Computed values

Calculations on Nd$_3$ON$_2$ (Immm) (pH: 7) with a Pourbaix diagram (r2SCAN, with tabulated energies of ions and oxides) yield a driving force to decompose in water at pH 7 and 0 V of 1.69 eV per atom, a share of its atoms other than O and H that dissolve or leave as gas at pH 7 and 0 V of 100 % and a volume of the solids with oxygen that it turns into at pH 7 and 0 V, over its own of 0.0.